DFT results

GeSi6C (R3m) by r2SCAN meta-GGA -> lowest optical phonon at the zone centre (negative if imaginary) 91.31 cm⁻¹
RbYS2 (P63/mmc), +2.25% biaxial strain in the (10-10) plane by r2SCAN50+SOC -> volume 28 Å³ per atom; vs expt.: unstrained RbYS2 (R-3m): volume 26.95 Å³/atom (302 K, diffraction)
C40 tantalum digermanide, at 10 GPa by DFT (PBEsol) -> theoretical band gap 0.0 eV; vs expt.: TaGe2 (C40, P6222) at ambient pressure: band gap 0 eV (a metal, no gap)
Ti2CdO5 (Cmcm) by r2SCAN meta-GGA -> volume 15 Å³ per atom
Sn3Ge8Si (P3m1), +4.5% shear strain between [11-20] and [0001] by r2SCAN meta-GGA -> mean distance to the nearest neighbour 2.493 Å, shortest distance from Sn to its first shell of neighbours 2.577 Å, longest distance from Sn to its first shell of neighbours 2.663 Å
AlRbSi (P-6m2) by MS2 -> volume 30 Å³ per atom
AgYLaSr (P4mm), on the lattice of CaLaYAg by DFT-LDA -> density of states within about 0.2 eV of the Fermi level 0.980 states/eV per atom
MgHfF6 (C2/m) by rev-vdW-DF2 -> formation energy -3.8 eV per atom